Simulation summary

We ran GGA-PBE on a (0 0 1)-oriented surface of rutile-type SiO2 (4.0 Å thick film) and found that its ionization energy is 7.01 eV. Experiment gives SiO2 (amorphous) an ionisation energy of 9.4 eV.
When a neutral vacancy on the phosphorus sublattice (VP) in GaP (space group R-3m, No. 166) (cell size N_atoms = 28) is calculated with GGA-PBE, the mean outward shift of the defect site's first shell of neighbours is -0.190 Å and the largest shift of a host atom is 0.393 Å.
When Zr3CN2 (space group P-3m1, No. 164) is calculated with DFT-LDA, the density of states within about 0.2 eV of the Fermi level is 0.300 states/eV per atom.
When a neutral single vacancy (VTe) in trigonal Te (cell size N_atoms = 27) is calculated with GGA-PBEsol, the mean outward shift of the defect site's first shell of neighbours is -0.070 Å and the largest shift of a host atom is 0.239 Å.
We ran revPBE on gallium replacing silicon (GaSi) in Si2CGe (space group P-4m2, No. 115) (12.5% Ga doping) and found that its density of states within about 0.4 eV of the Fermi level is 0.159 states/eV per atom.
We ran r2SCAN+rVV10 on antimony replacing selenium (SbSe) (site 1 of 2) in ordered GeS0.25Se0.5Te0.25 (space group Pm, No. 6) (1-in-8 replacement) (remark: doubtful: it includes the strain energy of another functional's geometry) and found that its substitution energy is 1.64 eV.
We ran PW91 on demicheleite-(I) (BiSI) (remark: doubtful: it includes the strain energy of another functional's geometry) and found that its energy of formation is -0.48 eV/atom. As measured, it has a formation enthalpy of -121.7 kJ/mol (powder, 298 K, EMF of concentration cells).
We ran GGA-PBEsol on a (1 0 0)-oriented surface of ThRu2Ge2 (space group I4/mmm, No. 139) (8.5 Å thick film) and found that its density of states within about 0.2 eV of the Fermi level is 0.739 states/eV per atom.
When a neutral N vacancy (site 3 of 4) in Ge2SiN4 (space group P21/m) (28-atom cell, from the pure elements) is calculated with GGA-PBE, the defect formation energy is 2.39 eV.
We ran PET-OMat-S (machine-learned potential) on Ga2AlAs3 (space group P3m1, No. 156) and found that its volume is 23.7 Å³/atom.
We ran SCAN on a (10-10)-oriented surface of PbCdS2 (space group R-3m, No. 166) (3.5 Å thick film) and found that its ionization energy is 4.46 eV.
We ran DFT-LDA on lautite (CuAsS) and found that its density of states within about 0.4 eV of the Fermi level is 0.084 states/eV per atom.